Computed values

Calculations on L10 NiFe (space group P4/mmm) (at 9 GPa) with PBE yield a DOS within ~0.2 eV of EF of 0.631 states/eV per atom, a mean Fermi velocity ⟨vF⟩ of 4.657 10⁵ m/s, a spin polarisation in the vicinity of the Fermi level of -31.18 % and a maximum local spin moment of 2.546 Bohr magnetons. Experimentally, Fe0.5Ni0.5 (alloy, Fm-3m) at ambient pressure has an ordered moment of 2.6 μB (for Fe, neutron diffraction and magnetometry).
With WC, we obtain for AlN2Sc (space group P4/mmm) a theoretical E_gap of 0.64 eV.
Calculations on GeSi (space group Ama2) with PBEsol yield an a-axis lattice constant of 3.932 Å, a cell length b of 11.10 Å, a c-axis lattice parameter of 7.860 Å, a crystallographic density Dx of 3.899 g/cm3, an avg. NN distance rNN of 2.382 Å and a shortest Si–neighbor distance in the first coordination shell of 2.366 Å.
Calculations on In2NiSn (space group P3m1) (under an applied pressure of 2 GPa) with MACE-MPA-0 (machine-learned potential) yield a mean atomic volume of 21.7 Å³/atom.
With rev-vdW-DF2, we obtain for α-germanium monosulfide (+1% [010] uniaxial strain) an a-axis lattice constant of 10.56 Å, a cell length b of 3.724 Å, a c-axis lattice parameter of 4.226 Å, a crystallographic density Dx of 4.184 g/cm3, an avg. NN distance rNN of 2.455 Å and a shortest Ge–neighbor distance in the first coordination shell of 2.455 Å. Measurements on GeS (Pnma) find a = 10.47, b = 3.64, c = 4.3 Å (295 K, on the paper's own axes). Measurements on unstrained GeS (orthorhombic, Pnma) find a density of 4.24 g/cm³ (single crystal, calculated from X-ray cell).
Calculations on MgSn (space group R-3m) with r²SCAN yield a DOS within ~0.2 eV of EF of 0.269 states/eV per atom and a mean Fermi velocity ⟨vF⟩ of 13.70 10⁵ m/s.
Calculations on Al3As4Ga (space group Cm) (shear strain of +3% between the [001] and [010] directions) with GLLB-SC yield a directional harmonic mean hole mass ⟨1/mh*⟩⁻¹ of 0.288 m_e.
With GFN1-xTB (tight binding), we obtain for Ge7Sn (space group R3) (ε_biax = +3.6% in the (0001) plane, all other strains zero) a DOS within ~0.2 eV of EF of 0.395 states/eV per atom, a ΔE vs. the undeformed cell of 25.27 meV per atom and a mean in-plane stress σ∥ (positive = tensile) of 4.404 GPa.
With PET-MAD-S 1.6 (machine-learned potential), we obtain for AlFLiP (space group P63mc) (remark: without LO-TO splitting) a highest phonon wavenumber at q = 0 (without LO–TO splitting) of 722 1/cm.
Calculations on HgS4Zn3 (space group P3m1) (-1.5% isotropic strain within the (0001) plane) with PBE yield a directional harmonic mean hole mass ⟨1/mh*⟩⁻¹ of 0.422 m_e, a ΔE vs. the undeformed cell of 3.929 meV per atom and a mean in-plane stress σ∥ (positive = tensile) of -1.812 GPa.
Calculations on InNO4 (space group P3221) (-3% [11-20] uniaxial strain) with SevenNet-0 (machine-learned potential) yield a ΔE vs. the undeformed cell of 1.079 meV per atom and an applied uniaxial stress (σ > 0 for tension) of -1.334 GPa.
Calculations on InN2Sc (space group C2/m) (ε_biax = +1% in the (001) plane, all other strains zero) with LDA (remark: doubtful) yield a directional harmonic mean hole mass ⟨1/mh*⟩⁻¹ of 0.589 m_e.